Computed values

Crystal & Symmetry & measured & Functional & Volume per atom [Å³/atom] \\
\hline
sodium zinc vanadium oxide Na$_2$ZnV$_2$O$_7$ & #113 & - & r²SCAN & 14.3 \\
KCuSb2Se4 & Cmcm & - & r2SCAN+rVV10 & 25.8 \\
Cr$_2$CCl$_2$ & #164 & - & r²SCAN & 15.3 \\
CuAlSi2N4 & I-4 & - & r2SCANh & 9.8 \\
Sr7Au3 & P63mc & volume 38.00 Å³/atom (diffraction) & GGA-PBE & 38.9 \\
hafnium nickel hydride HfNi$_3$H$_4$ & #186 & - & r²SCAN & 8.0 \\
iridium copper boride IrCuB & #70 & IrCuB (Fdd2): volume 11.74 Å³/atom (diffraction) & r²SCAN & 11.9 \\
BiO$_4$I & #4 & BiO4I (Pca21): volume 14.96 Å³/atom (296 K, diffraction) & HSE & 16.3 \\
Ce-Mg-Hg compound Ce$_2$Mg$_{14}$Hg$_3$ & #166 & - & GGA-PBE & 23.4 \\
CuSiO2F2 & Cmcm & - & r2SCAN+rVV10 & 11.7 \\
radium titanium technetium oxide Ra$_2$TiTcO$_6$ & #38 & - & r2SCAN+U & 13.6 \\
TmCu₃Ag₂ & R3m & - & r²SCAN & 15.6 \\
Cs2AuInCl6 & I4/mmm & - & r2SCAN+rVV10 & 29.7 \\
silver copper fluoride Ag$_2$CuF$_6$ & #14 & - & r²SCAN & 13.2 \\
(NH$_4$)$_2$B$_4$O$_7$·H$_2$O & #5 & - & r2SCAN+rVV10 & 9.1 \\
silver palladium chloride Ag$_2$PdCl$_5$ & #2 & - & r²SCAN & 24.6 \\
Ho-Tl compound Ho$_5$Tl$_3$ & #140 & - & GGA-PBE & 28.2 \\
PaF5 & P4/n & - & r2SCAN+rVV10 & 12.2 \\
PdSr$_2$O$_2$F$_2$ & #139 & - & r²SCAN & 14.9 \\
yttrium zirconium lead selenide YZr$_5$Pb$_2$Se & #38 & - & r²SCAN & 23.1 \\
OsO$_2$F & #5 & - & r2SCAN+rVV10 & 11.2 \\
calcium silver iron oxide CaAg$_3$Fe$_4$O$_{12}$ & #204 & - & r²SCAN & 10.2 \\
lithium manganese fluoride LiMnF$_4$ & #14 & - & r²SCAN & 10.8 \\
Be$_2$Ti$_2$CN$_2$ & #166 & - & r2SCAN+rVV10 & 8.3 \\